First-principles data

formula & space group & measured & functional & birefringence & n \\
\hline
PrNdW$_{2}$N$_{6}$ & R3, #146 & - & r²SCANh, of the electrons alone, at long wavelengths & 0.430 & 3.230 \\
β′-molybdenum trioxide & P2$_{1}$/c, #14 & MoO3 (Pnma): refractive index = 2.3 & r²SCAN+U, of the electrons alone, at long wavelengths & 0.468 & 2.330 \\
TiSnF6 & P1 & - & r²SCAN, of the electrons alone, at long wavelengths & 0.100 & 1.701 \\
RbHf$_{6}$(CN$_{2}$)$_{2}$F$_{21}$ & C2/m, #12 & - & r²SCANh, of the electrons alone, at long wavelengths & 0.310 & 1.551 \\
MgNb2O4 & P63/mmc & - & r²SCAN, of the electrons alone, at long wavelengths & 1.308 & 2.804 \\
LiBa$_{4}$IrW$_{2}$O$_{12}$ & P4/mmm, #123 & - & r²SCAN+U, of the electrons alone, at long wavelengths & 0.038 & 2.355 \\
Zr$_{3}$SeS$_{5}$ & P31m, #157 & - & r²SCAN, of the electrons alone, at long wavelengths & 0.871 & 2.915 \\
Sb4B2O9 & P21212 & - & HSE06, of the electrons alone, at long wavelengths & 0.206 & 1.678 \\
InGa$_{7}$N$_{8}$ & Cm, #8 & - & r²SCANh, of the electrons alone, at long wavelengths & 0.032 & 2.320 \\
TiGeO$_{4}$ & Pmn2$_{1}$, #31 & - & r²SCAN, of the electrons alone, at long wavelengths & 0.246 & 2.319 \\
ZnTi$_{3}$O$_{7}$ & Cc, #9 & - & HSE06, of the electrons alone, at long wavelengths & 0.091 & 2.336 \\
AgHg4Br5 & Imm2 & - & r²SCANh, of the electrons alone, at long wavelengths & 0.700 & 2.386 \\
In$_{2}$Al$_{3}$As$_{5}$ & Cmc2$_{1}$, #36 & - & r²SCANh, of the electrons alone, at long wavelengths & 0.049 & 2.979 \\
SrGa2As2O & R3m & - & r²SCANh, of the electrons alone, at long wavelengths & 0.501 & 2.765 \\
Cs$_{2}$RbHf$_{3}$Ge$_{3}$SbO$_{16}$ & Cmc2$_{1}$, #36 & - & r²SCANh, of the electrons alone, at long wavelengths & 0.013 & 1.574 \\
WMoO$_{6}$ & R$\bar{3}$, #148 & - & r²SCAN+U, of the electrons alone, at long wavelengths & 0.077 & 2.980 \\
GaVO4 & C2/m & - & r²SCAN+U, of the electrons alone, at long wavelengths & 0.346 & 2.254 \\
tungsten trioxide (WO$_{3}$) & I$\bar{4}$2d, #122 & WO3 (P21/c): size of the birefringence = 0.42 (single crystal, 298 K, maximum birefringence, modified Chaulnes method), refractive index = 2.5 (single crystal, 298 K, mean of principal indices, modified Chaulnes method) & r²SCAN+U, of the electrons alone, at long wavelengths & 0.014 & 2.088 \\
AgAuICl & Cc, #9 & - & HSEsol, of the electrons alone, at long wavelengths & 0.286 & 2.021 \\
B2P2O7F2 & P3 & - & r²SCAN, of the electrons alone, at long wavelengths & 0.087 & 1.530 \\
NbSb$_{3}$O$_{7}$ & P$\bar{1}$, #2 & - & r²SCANh, of the electrons alone, at long wavelengths & 0.171 & 2.281 \\
magnesium tungstate (MgWO$_{4}$) & C2/m, #12 & MgWO4 (P2/c): refractive index = 2.0478 (at 633 nm, middle principal value, prism coupler) & r²SCAN+U, of the electrons alone, at long wavelengths & 0.020 & 1.746 \\
Rb$_{3}$LuGe$_{2}$O$_{7}$ & P6$_{3}$/mmc, #194 & - & r²SCANh, of the electrons alone, at long wavelengths & 0.006 & 1.683 \\
La$_{2}$Sc$_{2}$TeSe$_{5}$ & Amm2, #38 & - & r²SCAN, of the electrons alone, at long wavelengths & 0.098 & 3.041 \\
rhombohedral arsenic telluride & - & As2Te3 (phase not stated): refractive index = 3.8 (film, wavelength 1-8 um) & HSE06+D3, of the electrons alone, at long wavelengths & 2.967 & 5.872 \\
LaAgTi$_{2}$O$_{6}$ & Cmmm, #65 & - & r²SCANh, of the electrons alone, at long wavelengths & 0.025 & 2.418 \\
wurtzite lithium bromide & P6$_{3}$mc, #186 & LiBr (Fm-3m): refractive index = 1.784 (at 589.3 nm) & r²SCAN, of the electrons alone, at long wavelengths & 0.009 & 1.629 \\
Ga$_{3}$AlN$_{4}$ & Cm, #8 & - & r²SCAN, of the electrons alone, at long wavelengths & 0.035 & 2.251 \\
barium selenite (BaSeO$_{3}$) & Cc, #9 & - & r²SCAN, of the electrons alone, at long wavelengths & 0.084 & 1.865 \\
GeSiAs$_{2}$ & Cm, #8 & - & r²SCAN, of the electrons alone, at long wavelengths & 0.680 & 3.089 \\
MgNiP$_{2}$O$_{7}$ & C2, #5 & - & HSE06, on the structure from r²SCAN+U, of the electrons alone, at long wavelengths & 0.022 & 1.688 \\
β-silver iodide & P6$_{3}$mc, #186 & size of the birefringence = 0.01 (iodyrite, single crystal, at 589 nm), refractive index = 2.22 (printed as n_e) & r²SCAN, of the electrons alone, at long wavelengths & 0.013 & 2.142 \\